RPBE gives AlB2-type MnB2 [P6/mmm] (remark: in its own antiferromagnetic order) a net spin moment of 0.00 μB per atom. Experimentally, it has a saturation moment per atom of 0.0833 μB (AlB2 type, bulk magnetic measurements). PBE0 gives Rh3Ce [Pm-3m] a net spin moment of 0.00 μB per atom. HSE06+D3 gives orthorhombic CrSmO3 (remark: in its own antiferromagnetic order; 4f moments left out) a net spin moment of 0.00 μB per atom. LAK predicts that Cu2MnIn [Fm-3m] has a net spin moment of 1.02 μB per atom. In experiments on it, the saturation moment per atom is 1 μB (moment per Mn). revPBE+D3 predicts that InGdBa2Te5 [Cmc2_1] (remark: in its own antiferromagnetic order) has a net spin moment of 0.00 μB per atom. HSEsol gives Fe12PbO19 [P6_3/mmc] a net spin moment of 0.62 μB per atom. Experiment gives it a saturation moment per atom of 0.581 μB (M-type hexagonal ferrite (magnetoplumbite), 0 K). revTPSS gives B19 TiPt [Pmma] a net spin moment of 0.00 μB per atom. RPBE gives SnMn3 [P6_3/mmc] a net spin moment of 0.59 μB per atom. r2SCANh predicts that Co3LuB2 [P6/mmm] has a net spin moment of 0.17 μB per atom. DFT-r2SCAN predicts that wolframite-type WMnO4 (remark: in its own antiferromagnetic order) has a net spin moment of 0.00 μB per atom. revPBE+D3 predicts that millerite (NiS) [R3m] (remark: D3 may have made this false) has a net spin moment of 0.00 μB per atom. revTPSS predicts that FeO [Fm-3m] (remark: in its own antiferromagnetic order) has a net spin moment of 0.00 μB per atom. HSE06+D3 predicts that FeSi2 [Cmce] has a net spin moment of 0.00 μB per atom. r2SCAN+D4 gives α-MnS [Fm-3m] (remark: in its own antiferromagnetic order) a net spin moment of 0.00 μB per atom. rVV10 predicts that 1T-VSe2 has a net spin moment of 0.26 μB per atom. HSE06+D3 predicts that Cr5Si3 [I4/mcm] has a net spin moment of 0.05 μB per atom. DFT-r2SCAN gives rutile-type OsO2 a net spin moment of 0.00 μB per atom. PBE0 predicts that A15 IrCr3 has a net spin moment of 0.04 μB per atom. PBE+D3 predicts that Ga2EuSe4 [Fddd] has a net spin moment of 0.00 μB per atom. BLYP gives Ni3S4 [Fd-3m] a net spin moment of 0.00 μB per atom. revPBE gives TmFeO3 [Pnma] (remark: in its own antiferromagnetic order; 4f moments left out) a net spin moment of 0.00 μB per atom. PBE+D3 gives EuKPSe4 [P2_1/m] (remark: in its own antiferromagnetic order) a net spin moment of 0.00 μB per atom. r2SCAN+D4 predicts that rock-salt EuS has a net spin moment of 3.50 μB per atom. In the lab, EuS (Fm-3m) shows a saturation moment per atom of 3.44 μB (NaCl type, 0 K). DFT-HSE06 predicts that Rh2Si [Pnma] has a net spin moment of 0.12 μB per atom.